vdW-DF-cx run on MgIn2 (I4/mmm, no. 139), +3% strain applied along the [110] axis finished: electronic DOS in a window of about ±0.2 eV centered on the Fermi energy = 0.439 states/eV per atom, mean Fermi speed = 11.20 10⁵ m/s, strain energy = 1.580 meV per atom, longitudinal stress in uniaxial tension (+) or compression (−) = 0.728 GPa
r2SCAN+SOC run on Pt3In (I4/mmm, no. 139) finished: cell volume per atom = 16.3 A^3/atom [experimental value: Pt3In (Pm-3m): volume = 15.86 Å³/atom (diffraction)]
DFT-LDA run on Fe4Co2PdNi (P4mm) finished: net magnetic moment μ = 1.90 μB per atom
r2SCAN meta-GGA run on HfO3 (Cmcm, no. 63) finished: m_e* = 0.96 mₑ
HISS+SOC run on La3In2Ga (P-3m1, no. 164), under biaxial strain of +1.6% in the (11-20) plane, other dimensions fixed finished: electronic DOS in a window of about ±0.2 eV centered on the Fermi energy = 0.348 states/eV per atom
r2SCAN+rVV10 run on InGa4N5 (Cm, no. 8) finished: computed minimum direct energy gap = 1.357 eV [experimental value: InGa4N5 (alloy, P63mc): band gap = 2.66 eV (film, 45 nm, band-edge photoluminescence peak)]
OFR2 run on Mo5Cr (C2/m), +1% uniaxial strain along [010], other dimensions held finished: electronic DOS in a window of about ±0.2 eV centered on the Fermi energy = 0.631 states/eV per atom
r2SCAN meta-GGA run on Ir3Al (I4/mcm), at 15 GPa finished: cell volume per atom = 13.5 A^3/atom
DFT-LDA run on CuGe (Immm, no. 71), constrained to the CuSi lattice finished: computed band-gap energy = 0.00 eV
BEEF-vdW run on Sn3Pb3C4Ge2 (Pmm2, no. 25) finished: electronic DOS in a window of about ±0.4 eV centered on the Fermi energy = 0.189 states/eV per atom
GW (G₀W₀@HSE06) run on Ag2HfSeO6 (Fm-3m, no. 225) finished: computed minimum direct energy gap = 3.957 eV
WC run on B2SbAs (Cm, no. 8), +1% strain applied along the [100] axis finished: computed band-gap energy = 0.62 eV
PET-OMAD-S (machine-learned potential) run on ZrIr2Pt (P4/mmm, no. 123) (remark: without LO-TO splitting) finished: highest phonon wavenumber at q = 0 (without LO–TO splitting) = 202 1/cm
EAM (force field) run on Co3Cu3Al2 (Amm2, no. 38) finished: cell volume per atom = 12.7 A^3/atom
r2SCAN0 run on Au2HgSiSe4 (I-42m, no. 121) finished: cell volume per atom = 25.0 A^3/atom
PET-OMat-S (machine-learned potential) run on AuCu2Ag (P4/mmm) finished: elastic tensor component C44 = 59.05 GPa, ν (Hill average) = 0.380, aggregate compressional wave velocity V_P = 3.720 km s⁻¹, polycrystalline transverse sound velocity = 1.636 km s⁻¹, elastic Debye temperature θ_D = 223.9 K
PBEsol+D3 run on C24H18N6 (P-1), at 1 GPa finished: computed band-gap energy = 0.18 eV
HSE06+D3(BJ) run on GaAlNBi (Pmn21), +3.6% biaxial strain in the (010) plane finished: computed band-gap energy = 0.00 eV
PET-OMat-S (machine-learned potential) run on spinel CoFe2O4 finished: cell volume per atom = 11.2 A^3/atom
DFT (PBEsol) run on InAl3AsSb3 (Pmm2, no. 25), constrained to the InAl3PSb3 lattice finished: K_0 = 62 GPa
DFT (PBEsol) run on Ta3NbSn2S12 (P1, no. 1) finished: hole effective mass (harmonic mean over directions) = 0.847 mₑ
EAM (force field) run on Pt2NiAgCo8 (P2/m, no. 10), +2% strain applied along the [010] axis finished: cell volume per atom = 12.2 A^3/atom
SCAN run on LuCo (Cmcm, no. 63) finished: mean Fermi speed = 1.902 10⁵ m/s
HSE06 hybrid DFT run on Rb2AgBr7 (I4/mmm, no. 139) finished: cell volume per atom = 37.5 A^3/atom
DFT (PBEsol) run on Sr8Sn3GeP8 (P1, no. 1), constrained to the Ba8Sn3GeP8 lattice finished: ⟨d_NN⟩ = 2.740 angstrom, mean first-shell distance ⟨R⟩ for the Sr site = 3.400 angstrom
r2SCAN meta-GGA run on β-As2Te3 (R-3m), +0.8% uniaxial strain along [0001] finished: computed minimum direct energy gap = 0.273 eV [experimental value: unstrained As2Te3 (C2/m): band gap = 1.0 eV (298 K)]
r2SCAN meta-GGA run on Zr3Ru2Cu (Cmmm, no. 65), constrained to the Zr3Fe2Cu lattice finished: electronic DOS in a window of about ±0.2 eV centered on the Fermi energy = 0.575 states/eV per atom
DFT (PBEsol) run on Ti2MoWAg6Al6 (Fmmm, no. 69), +2.4% strain along [010], no Poisson relaxation finished: electronic DOS in a window of about ±0.4 eV centered on the Fermi energy = 0.710 states/eV per atom, strain energy = 5.394 meV per atom, longitudinal stress in uniaxial tension (+) or compression (−) = 4.467 GPa
TASK run on Te2SeSO8 (Cm, no. 8), -0.5% strain applied along the [010] axis finished: hole effective mass (harmonic mean over directions) = 3.610 mₑ
vdW-DF3-opt2 run on TiRe2S4Se2 (P3m1), at 2 GPa finished: computed band-gap energy = 0.00 eV
MACE-MPA-0 (machine-learned potential) run on Sn2ZrGe3Se12 (P1) finished: lowest optical-branch frequency at the BZ center (negative for an imaginary mode) = 25.90 1/cm
SevenNet-l3i5 (machine-learned potential) run on Co4Pd3Ni (Immm, no. 71) finished: ΔH_f = 0.03 eV per atom